Calculated properties

## ordered Hf₀.₅Zr₀.₅SnS₄ (No. 10)
BEEF-vdW results
volume per atom: 25.2 Å³ per atom

## diamond cubic tin
r2SCAN-L results
volume per atom: 35.6 Å³ per atom
expt.: volume = 34.19 Å³/atom (diffraction)

## TaTi₂WMo₂ (No. 123)
DFT-HSE06 results
volume per atom: 16.0 Å³ per atom

## PdPt6 (C2/m)
DFT-PBEsol results
volume per atom: 14.9 Å³ per atom

## Co₆Mg₃Al₂Si (No. 71)
DFT-PBEsol results
volume per atom: 11.8 Å³ per atom

## Ba3IrC3N3 (P63/m)
r2SCAN+SOC results
volume per atom: 21.5 Å³ per atom

## ScSeS (P-1)
DFT-r2SCAN results
volume per atom: 21.5 Å³ per atom

## CdZn4O5 (I-4)
MACE-MPA-0 (machine-learned potential) results
volume per atom: 13.2 Å³ per atom